Calculated properties

We ran hybrid DFT (HSE06) on BaAl4GeTe8 (C2) and found that its computed Eg is 2.14 eV.
When CuCdZnAlTe4 (I-4) is calculated with an optimally tuned hybrid with spin-orbit coupling, the computed Eg is 2.17 eV.
When Sr3SnTe4 (R-3m) is calculated with hybrid DFT (HSE06), the computed Eg is 1.95 eV.
When NbVTe2Cl6O2F8 (Pm) is calculated with r²SCAN+rVV10, the computed Eg is 2.99 eV.
When La2MgSiO6 (R-3) is calculated with DD-r²SCANH with spin-orbit coupling, the computed Eg is 6.36 eV.
When (SF3)(BF4) (Cmc21) is calculated with hybrid DFT (HSE06), the computed Eg is 7.75 eV.
We ran HSE06+D3 on AuSiAs (R-3) and found that its computed Eg is 0.97 eV.
When TlPF6 (C2/c) is calculated with r²SCAN+rVV10, the computed Eg is 6.27 eV.
When Cu3Ge (P63/mmc) is calculated with DFT (r2SCAN), the computed Eg is 0.00 eV.
When BiIn2GaO5 (P-6m2) is calculated with DFT (r2SCAN), the computed Eg is 0.00 eV.
When Sc2O3 (Pna21) is calculated with DD-r²SCANH, the computed Eg is 7.02 eV. Measurements on Sc2O3 (Ia-3) find a band gap of 5.9 eV (single crystal).
We ran hybrid DFT (HSE06) on Si2Te3 (P6122) and found that its computed Eg is 2.56 eV. In the lab, Si2Te3 (hexagonal, P-31c) shows a band gap of 1.89 eV.
We ran r²SCANh on rhombohedral perovskite LaGaO3 and found that its computed Eg is 5.44 eV. As measured, LaGaO3 (Pnma) has a band gap of 4.4 eV.
When RbNa2CoV2O8 (P-3m1) is calculated with hybrid DFT (HSE06), the computed Eg is 3.93 eV.
We ran r²SCAN+U on Ca2AgNi2V2O8(AsO4) (I41/acd) and found that its computed Eg is 2.23 eV.
We ran hybrid DFT (HSE06) on Cd3SiAs6 (Pnn2) and found that its computed Eg is 1.05 eV.